Calculated properties

* GaAl₂P₃ (space group C2/m): HSE06 theoretical energy gap 0.0 eV
* PuSrO₄ (space group R-3m), (11-20) slab, 5.8 Å thick: r2SCAN (remark: doubtful) N(E) within ~0.2 eV of EF 0.311 states/eV per atom, spin polarization near the Fermi level 100 %
* Rb2AgCuBr4Cl2 (space group I4/mmm), O substituting for Cl, 1 in 8: PBEsol (remark: doubtful: the moment doesn't fit the electron count, so bands are partly filled on this k-mesh) theoretical HOMO-LUMO gap 0.000 eV
* SnPdS₄ (space group P2/m), atomically thin sheet, 1L nanosheet: HSE06+D3 theoretical energy gap 1.7 eV
* SnCd₂Cu₄SiS₂Se₆ (space group Cm): r2SCAN hole effective mass (harmonic mean over directions) 0.267 mₑ, alloy formation enthalpy from the Cm parent compounds Cu₂CdSnSSe₃ and Cu₂CdSiSSe₃ 8.853 meV per atom
* Ag₂Pt₃ (space group I4/mmm), (101) slab, 8.3 Å thick: SevenNet-l3i5 (machine-learned potential) surface energy 1.4 J m-2
* Hf5S4Se4Te2 (space group Cm), Sb substituting for Se (site 3 of 4), 1 in 8: LDA theoretical HOMO-LUMO gap 0.000 eV
* Rb2AgAuH6 (space group I4/mmm), (100) surface, 11.7 Å film: HSE06 theoretical energy gap 3.4 eV
* InNaSe₂ (space group R-3m), (11-20) slab, 9.9 Å thick: r2SCAN average nearest-neighbor distance 2.710 angstrom, film thickness measured between the outermost atomic centers 8.270 angstrom, minimum nearest-neighbour distance 2.571 angstrom
* Al₂Ga₃P₃Sb₂ (space group R3m), (11-20) slab, 8.1 Å thick: r2SCAN average nearest-neighbor distance 2.401 angstrom, film thickness measured between the outermost atomic centers 7.245 angstrom, minimum nearest-neighbour distance 2.317 angstrom
* NbVO₄ (space group C2/m): PET-OMat-S (machine-learned potential) (remark: without LO-TO splitting) highest phonon wavenumber at q = 0 (without LO–TO splitting) 839 cm^-1
* epsilon-TaN (space group P-62m): PET-MAD-S 1.6 (machine-learned potential) volume 11 Å3/atom [expt.: volume = 11.34 Å³/atom (diffraction)]
* YCo2Zn10 (space group C2/m), neutral Zn vacancy (14-fold site), 26-atom cell: PBEsol+DMFT long-time d-shell moment in the paramagnet (maximum over sites) 0.663 μB, largest instantaneous d-shell moment m_inst 1.455 μB
* LaOBr (space group P4/nmm): SevenNet-0 (machine-learned potential) (remark: doubtful: it relaxed to a cell whose proportions differ from the given one's by over 8%) formation energy from the elements -3.1 eV/atom
* AuPdSc₂ (space group P4/mmm): MACE-MPA-0 (machine-learned potential) bulk modulus B0 87 GPa
* ZnFeLa₂O₆ (space group R-3), neutral Fe antisite on the Zn site, simulation box of 40 atoms: PBEsol N(E) within ~0.4 eV of EF 0.388 states/eV per atom, spin polarization near the Fermi level -91.91 %, M_tot per cell 11.97 μB, maximum atom-resolved spin moment 3.298 μB
* Al₅W (space group P6₃22): r2SCAN-L N(E) within ~0.4 eV of EF 0.187 states/eV per atom
* Ba6ZnHg2In3 (space group Immm): HSE06 theoretical energy gap 0.0 eV
* ScSbSe3 (space group P21/m): r2SCAN+rVV10 volume 26 Å3/atom
* BiSeBr (space group P6₃mc), atomically thin sheet, N = 2 layers: HSE06+D3 average nearest-neighbor distance 2.906 angstrom, vertical height h between the lowest and highest atoms 9.981 angstrom, mean spacing of neighbouring layers 6.562 angstrom
* Ag₂MgSiSSe₃ (space group Cm), (010) slab, 16.2 Å thick: r2SCAN VBM depth below vacuum 5.9 eV
* 2H-WS2 (space group P63/mmc), Cd substituting for W, 1 in 8: r2SCAN (remark: doubtful: the moment doesn't fit the electron count, so bands are partly filled on this k-mesh) M_tot per cell 0.837 μB, maximum atom-resolved spin moment 0.095 μB
* MnP-type NiSi, (001) slab, 8.3 Å thick: HSE06 work function 4.5 eV [expt.: NiSi (Pnma): work function = 4.82 eV]
* rock-salt PbPo: HSE06 theoretical Eg^dir 0.658 eV
* SrMg5 (space group P4/mmm), neutral Sr vacancy, 54-atom cell, Mg-rich: MS-PBEl energy of formation 1.2 eV
* Sn₂GaAu₇Sb₂ (space group I4/mmm), neutral Sn antisite on the Au site (6-fold site), simulation box of 24 atoms: SOGGA N(E) within ~0.4 eV of EF 0.443 states/eV per atom
* AlFeMnTi (space group F-43m), (110) slab, 4.1 Å thick: GAM (remark: doubtful) net magnetization 0.9 μ_B/atom
* Hf₂MgO₅ (space group Cmcm), (001) slab, 10.4 Å thick: LDA (remark: doubtful: it includes the strain energy of another functional's geometry) surface energy 2.1 J m-2
* Al₃NiRhIr (space group P3m1), neutral vacant Ni site, 36-atom cell, chemical potentials of the pure elements: SOGGA energy of formation 0.9 eV
* Bi₂Si₃O₉ (space group P6₃/m), Bi-site Se, 1 out of 4: HSE06+SOC theoretical widest DOS gap near the Fermi level EF 3.107 eV, theoretical HOMO-LUMO gap 1.356 eV, M_tot per cell 0.982 μB, maximum atom-resolved spin moment 0.468 μB, largest single-atom μ_orb (magnitude) 0.403 μB
* Sn₂Ge₃Si₇ (space group Cm), Ge-site As (next to 2 Ge and 2 Si), 1 out of 9: PBEsol (remark: doubtful) substitution energy 0.4 eV
* NbWGe4 (space group C2/m): PBEsol formation energy from the elements -0.2 eV/atom